Computed values

Crystal	Symmetry	System	Method	Atomic volume [A^3/atom]	measured
orthorhombic Pt₃Zn₃AlSn	Amm2, No. 38	at 12 GPa	PBE	15	-
tetragonal Li₂CdSiSe₄	I-4, No. 82	-	r2SCAN	24	-
orthorhombic LuGaPAs	Pmm2, No. 25	-	PBE	27	-
delta-TiN	-	+2% uniaxial strain along [001]	PBE+D3(BJ)-ATM	9	unstrained TiN (Fm-3m): volume = 9.51 Å³/atom (diffraction)
tetragonal Y₄Pd₄AlBi	P4/m, No. 83	-	PBE	22	-
orthorhombic Ni₃Ag₃Sn₂	Pmm2, No. 25	-1.6% uniaxial strain along [001]	MACE-MPA-0 (machine-learned potential)	16	-
monoclinic AlB₅Sb₆	Pm, No. 6	-	rev-vdW-DF2	20	-
hexagonal SnGeN₂	P-6m2, No. 187	-	LDA	15	-
SnNbS4	P3m1	-	r2SCAN+D3(BJ)	21	-
orthorhombic WOS	Cmmm, No. 65	-	PBEsol	14	-
Mo4FeCoB4	P4/m	-2% biaxial strain in the (110) plane	MACE-MPA-0 (machine-learned potential)	10	-
WN2	P-6m2	+2% uniaxial strain along [1-100]	SevenNet-0 (machine-learned potential)	10	unstrained WN2 (R-3m): volume = 13.18 Å³/atom (diffraction)